Simulation summary

According to PBEsol, GeZr2TiO8 (space group I-4) has a CBM effective mass of 2.25 m_0.
At the MS2 level, rocksalt chromium(III) nitride (space group Fm-3m) (remark: not the ground state; doubtful) shows a volume of 9.1 Å³ per atom. As measured, it has a volume of 8.92 Å³/atom (diffraction).
According to PBE, GaIn2YO6 (space group R3) has a CBM effective mass of 0.25 m_0.
At the PBE+D3(BJ) level, Pt2SSe3 (space group P3m1) (+2.4% uniaxial strain along [11-20]) shows a volume of 19.2 Å³ per atom.
At the LDA level, InB6N7 (space group Fmm2) (remark: doubtful: it includes the strain energy of another functional's geometry) shows a ΔE_f of -1.11 eV atom⁻¹.
According to PBEsol, NbBa2ScO6 (space group P4/mmm) (+1.5% biaxial strain in the (001) plane) has a volume of 14.2 Å³ per atom.
According to HSE06@PBE, LaKSiS4 (space group P21/m) (+1.2% biaxial strain in the (001) plane) has a theoretical energy band gap of 3.86 eV.
According to rVV10, TaWSSe3 (space group P3m1) (-1.2% biaxial strain in the (11-20) plane) has a density of electronic states g(E) within roughly 0.2 eV on either side of the Fermi level of 0.432 states/eV per atom, a strain energy of 2.265 meV atom⁻¹ and an average in-plane normal stress (+ tensile, − compressive) of -1.438 GPa.
According to PBE, LiC (space group Immm) has a distance from lithium to the furthest atom in its first coordination sphere of 2.556 Å.
According to PBE, ordered MgTe0.25Se0.75 (space group R3m) has a ΔE_f of -1.14 eV atom⁻¹.
According to rev-vdW-DF2, Zn2BiBr (space group P3m1) has a density of electronic states g(E) within roughly 0.2 eV on either side of the Fermi level of 0.182 states/eV per atom and an average Fermi velocity of 4.250 10⁵ m/s.
According to PBEsol, PtSnSe4 (space group P-3m1) has a density of electronic states g(E) within roughly 0.2 eV on either side of the Fermi level of 0.182 states/eV per atom.
According to PBEsol, AlZr4SiC2 (space group Pm) (at 20 GPa) has a cell parameter a of 4.921 Å, a unit-cell parameter b of 3.183 Å, a lattice parameter c of 7.429 Å, a density ρ of 6.414 g/cm^3, a mean nearest-neighbour distance of 2.255 Å and a first-shell ⟨d⟩ at the Zr site of 2.291 Å.
At the PBE+D3(BJ) level, sphalerite-type cadmium(II) telluride (-0.5% uniaxial strain along [111]) shows a volume of 34.9 Å³ per atom. As measured, unstrained CdTe (F-43m) has a volume of 34.01 Å³/atom (diffraction).
According to PET-OMat-S (machine-learned potential), AlMn4CuSe8 (space group F-43m) has a G_Hill of 21.20 GPa, an E_Hill of 57.41 GPa, a single-crystal elastic constant C11 of 81.34 GPa, a single-crystal elastic constant C12 of 57.61 GPa and a single-crystal elastic constant C44 of 31.25 GPa.
At the PBEsol level, Zr2SnSrO6 (space group P4/mmm) shows a cell parameter a of 4.121 Å, a lattice parameter c of 8.249 Å, a density ρ of 5.745 g/cm^3 and a mean nearest-neighbour distance of 2.229 Å.
At the PET-OMat-S (machine-learned potential) level, ordered Sn0.5Si2.5N4 (space group R-3m) shows a volume of 9.3 Å³ per atom.
According to EAM (force field), Cu7Mo3Ti3 (space group R3m) has a volume of 14.1 Å³ per atom.
At the GFN1-xTB (tight binding) level, ordered Si2.5Ge0.5N4 (space group Pm) (-2.4% uniaxial strain along [010]) shows a CBM effective mass of 0.88 m_0.
At the LDA level, In2AsF (space group P4/nmm) shows a density of electronic states g(E) within roughly 0.2 eV on either side of the Fermi level of 0.326 states/eV per atom.
At the PBEsol level, Nb2TiVO8 (space group Pmmm) (+3% biaxial strain in the (001) plane, other dimensions held) shows a density of electronic states g(E) within roughly 0.4 eV on either side of the Fermi level of 0.533 states/eV per atom, a DOS spin polarization near E_F of 50.10 %, a maximum spin magnetic moment on a single atom of 1.518 μB, a strain energy of 31.70 meV atom⁻¹ and an average in-plane normal stress (+ tensile, − compressive) of 14.69 GPa.
According to PBEsol, a sheet of In2Te3 (on the lattice of Sb2Te3) has a theoretical E_g^dir of 0.853 eV.
According to PBE, Hf2SrSnO6 (space group Amm2) (remark: doubtful: it includes the strain energy of another functional's geometry) has a ΔE_f of -2.86 eV atom⁻¹.
According to r2SCAN+rVV10, ordered AlP0.75As0.25 (space group Amm2) (remark: doubtful: it includes the strain energy of another functional's geometry) has a ΔE_f of -0.69 eV atom⁻¹.
According to PBEsol, cubic zirconium(II) hydride has an average Fermi velocity of 2.615 10⁵ m/s.
According to SevenNet-l3i5 (machine-learned potential), Cr2ZrN3 (space group Immm) has a ΔE_f of -0.77 eV atom⁻¹.
According to PBE, willemite-II trisilicon tetranitride has a theoretical energy band gap of 4.01 eV. As measured, Si3N4 (Fd-3m) has a band gap of 5.05 eV.
At the LAK level, PtMoSi (space group I4mm) shows a density of electronic states g(E) within roughly 0.2 eV on either side of the Fermi level of 0.816 states/eV per atom and an average Fermi velocity of 4.172 10⁵ m/s.
At the LDA level, HfTiO4 (space group I-4m2) (+1.5% biaxial strain in the (110) plane) shows a CBM effective mass of 0.75 m_0.
At the PBE level, Ta5TiC6 (space group P-3m1) shows a density ρ of 12.84 g/cm^3, a mean nearest-neighbour distance of 2.224 Å, a cell parameter a of 3.152 Å, a lattice parameter c of 15.40 Å and a Ti-site bond length averaged over the 6 nearest neighbours of 2.207 Å.
According to PET-OMAD-S (machine-learned potential), MoGeSi (space group I4mm) (+4.5% uniaxial strain along [110]) has a strain energy of 28.95 meV atom⁻¹ and a uniaxial stress σ (positive in tension) of 14.13 GPa.
At the PBE level, indium mononitride (InN) (space group F-43m) (-4.5% biaxial strain in the (001) plane) shows a theoretical energy band gap of 0.00 eV. Measurements on unstrained InN (zincblende, F-43m) find a band gap of 0.61 eV (direct).